formula & space group & system & expt. & functional & remark & result \\
\hline
Sn$_2$Ge$_2$SSe$_3$ & R$\bar{3}$m, #166 & +2.4% equibiaxial strain in (0001) & - & PBEsol & - & a 4.110 Å; c-axis length 38.78 Å; density ρ 5.721 g/cm3; mean nearest-neighbour (NN) spacing 2.848 Å; min. Se–1NN distance 2.827 Å; longest Se–neighbour distance in the first coordination sphere 2.961 Å \\
ordered Sn$_{0.5}$Si$_{0.125}$Ge$_{0.375}$ & P3m1, #156 & +1.5% equibiaxial strain in (0001) & - & PBEsol & - & a 4.360 Å; c-axis length 13.95 Å; density ρ 5.214 g/cm3; mean nearest-neighbour (NN) spacing 2.637 Å; min. Sn–1NN distance 2.596 Å; longest Sn–neighbour distance in the first coordination sphere 2.666 Å \\
C15 ScAl2 & Fd-3m & at 6 GPa & ScAl2 (Fd-3m) at ambient pressure: density 3.017 g/cm³ (X-ray density); ScAl2 (MgCu2 type, Fd-3m) at ambient pressure: a = 7.579 Å & PBEsol & - & a 7.386 Å; density ρ 3.261 g/cm3; mean nearest-neighbour (NN) spacing 2.762 Å; min. Al–1NN distance 2.611 Å; longest Al–neighbour distance in the first coordination sphere 2.611 Å; dilatation ΔV/V -5.610 % \\
BaNiSTe & Pmm2, #25 & at 2 GPa & - & PBEsol & - & a 4.452 Å; b-axis lattice constant 4.653 Å; c-axis length 9.196 Å; density ρ 6.201 g/cm3; mean nearest-neighbour (NN) spacing 2.583 Å; min. Te–1NN distance 2.450 Å \\
Zr$_2$NbRu$_3$Si$_3$ (zirconium niobium ruthenium silicide) & Amm2, #38 & - & - & PBEsol & - & a 3.675 Å; b-axis lattice constant 11.22 Å; c-axis length 6.631 Å; density ρ 8.052 g/cm3; mean nearest-neighbour (NN) spacing 2.536 Å; min. Zr–1NN distance 2.721 Å \\
SnSi5C6 & P3m1 & - & - & PBE & - & a 3.176 Å; c-axis length 15.68 Å; density ρ 4.015 g/cm3; mean nearest-neighbour (NN) spacing 1.907 Å; min. Si–1NN distance 1.856 Å; longest Si–neighbour distance in the first coordination sphere 1.938 Å \\
Rb$_2$KCrO$_3$ (rubidium potassium chromium oxide) & P2$_1$/c, #14 & - & - & PBE+U & - & a 6.972 Å; b-axis lattice constant 11.76 Å; c-axis length 7.147 Å; β angle of the conventional unit cell 99.20 degrees \\
ZnCdHg$_2$S$_2$Te$_2$ & P3m1, #156 & -1% equibiaxial strain in (0001) & - & LDA & - & a 4.206 Å; c-axis length 28.14 Å; density ρ 6.918 g/cm3; mean nearest-neighbour (NN) spacing 2.497 Å; min. S–1NN distance 2.293 Å; longest S–neighbour distance in the first coordination sphere 2.568 Å \\
ordered Ge$_{1.5}$Si$_{1.5}$N$_4$ & P$\bar{6}$, #174 & -1% uniaxial deformation along [0001] & - & PBEsol & - & a 7.851 Å; c-axis length 2.965 Å; density ρ 4.346 g/cm3; mean nearest-neighbour (NN) spacing 1.763 Å; min. N–1NN distance 1.736 Å; longest N–neighbour distance in the first coordination sphere 1.855 Å \\
sarcopside-type Ni$_3$P$_2$O$_8$ & - & +3% uniaxial deformation along [010] & Ni3P2O8 (P21/c): a = 5.83, b = 4.7, c = 10.107 Å (diffraction, on the paper's own axes) & PBEsol & - & a 5.733 Å; b-axis lattice constant 4.804 Å; c-axis length 9.957 Å; density ρ 4.433 g/cm3; mean nearest-neighbour (NN) spacing 1.662 Å; min. Ni–1NN distance 1.986 Å \\
Pd3Ni5Si8 & Cm & -1.5% uniaxial strain along [001] & - & PBE & - & a 10.66 Å; b-axis lattice constant 6.883 Å; c-axis length 7.809 Å; density ρ 6.549 g/cm3; mean nearest-neighbour (NN) spacing 2.331 Å; min. Si–1NN distance 2.263 Å \\
MgY$_2$Te$_4$ (magnesium yttrium telluride) & P$\bar{6}$m2, #187 & -1% equibiaxial strain in (0001) & - & PBE & - & a 5.169 Å; c-axis length 12.17 Å; density ρ 4.200 g/cm3; mean nearest-neighbour (NN) spacing 2.882 Å; min. Mg–1NN distance 2.906 Å; longest Mg–neighbour distance in the first coordination sphere 2.985 Å \\
LaLuTaNbO8 & P2 & -1% biaxial strain in the (010) plane & - & r²SCAN & - & a 5.127 Å; b-axis lattice constant 5.641 Å; c-axis length 5.318 Å; density ρ 7.772 g/cm3; mean nearest-neighbour (NN) spacing 1.978 Å; min. Nb–1NN distance 1.860 Å \\
intermetallic BeHg$_2$Zn & P2$_1$, #4 & -1.5% uniaxial deformation along [001] & - & PBEsol & - & a 4.723 Å; b-axis lattice constant 4.828 Å; c-axis length 6.268 Å; density ρ 11.21 g/cm3; mean nearest-neighbour (NN) spacing 2.433 Å; min. Be–1NN distance 2.363 Å \\
intermetallic NiCu$_2$Zn & P4/mmm, #123 & at 8 GPa & NiCu2Zn (P4/mmm) at ambient pressure: a = 3.635, c = 3.635 Å & PBE & - & a 3.547 Å; c-axis length 3.647 Å; density ρ 9.090 g/cm3; mean nearest-neighbour (NN) spacing 2.508 Å; min. Ni–1NN distance 2.508 Å; longest Ni–neighbour distance in the first coordination sphere 2.544 Å \\
intermetallic IrCo$_2$ & P$\bar{3}$m1, #164 & - & - & PBEsol & not the ground state & a 2.596 Å; c-axis length 6.134 Å; density ρ 14.38 g/cm3; mean nearest-neighbour (NN) spacing 2.474 Å; min. Ir–1NN distance 2.596 Å; longest Ir–neighbour distance in the first coordination sphere 2.597 Å \\
PdCoOSe & R3m, #160 & +1.5% uniaxial deformation along [0001] & - & PBEsol & - & a 3.080 Å; c-axis length 20.07 Å; density ρ 7.868 g/cm3; mean nearest-neighbour (NN) spacing 2.062 Å; min. Co–1NN distance 2.014 Å; longest Co–neighbour distance in the first coordination sphere 2.248 Å \\
In4Ga3Sb7 & R3m & R3m order with 29% unlike pairs & - & PBEsol & - & a 4.492 Å; c-axis length 77.03 Å; density ρ 5.629 g/cm3; mean nearest-neighbour (NN) spacing 2.719 Å \\
ScIn$_3$O$_6$ (scandium indium oxide) & R3, #146 & +1% uniaxial deformation along [11$\bar{2}$0] & - & LDA & - & a 5.415 Å; c-axis length 14.31 Å; density ρ 6.609 g/cm3; mean nearest-neighbour (NN) spacing 2.087 Å; min. O–1NN distance 2.050 Å; longest O–neighbour distance in the first coordination sphere 2.262 Å \\
MgZn$_5$O$_6$ (magnesium zinc oxide) & P3m1, #156 & - & - & PBE & - & a 3.291 Å; c-axis length 15.83 Å; density ρ 5.003 g/cm3; mean nearest-neighbour (NN) spacing 2.000 Å; min. Mg–1NN distance 1.985 Å; longest Mg–neighbour distance in the first coordination sphere 1.998 Å \\
Nb$_2$Mo$_2$CN$_3$ & P2/m, #10 & -1% uniaxial deformation along [010] & - & PBE & - & a 5.142 Å; b-axis lattice constant 2.930 Å; c-axis length 5.519 Å; density ρ 8.622 g/cm3; mean nearest-neighbour (NN) spacing 2.178 Å; min. C–1NN distance 2.163 Å \\
SrPd$_2$PAs & P4mm, #99 & - & - & PBE & - & a 4.269 Å; c-axis length 5.374 Å; density ρ 6.892 g/cm3; mean nearest-neighbour (NN) spacing 2.652 Å \\
WMo$_2$SnTe$_8$ (tungsten molybdenum tin telluride) & - & 2D sheet, uniaxial strain ε$_{yy}$ = +2.25%, y in-plane and ⊥ shortest lattice vector & - & PBE+D3(BJ) & - & a 3.476 Å; b-axis lattice constant 6.407 Å; mean nearest-neighbour (NN) spacing 2.775 Å; thickness d from the bottommost to the topmost atom 11.18 Å; min. Sn–1NN distance 2.912 Å; longest Sn–neighbour distance in the first coordination sphere 3.476 Å \\
ordered Sc$_{0.25}$Ga$_{0.75}$N & P$\bar{6}$m2, #187 & at 3 GPa & - & PBE & - & a 3.463 Å; c-axis length 9.029 Å; density ρ 5.493 g/cm3; mean nearest-neighbour (NN) spacing 1.999 Å; min. N–1NN distance 1.999 Å; longest N–neighbour distance in the first coordination sphere 2.308 Å \\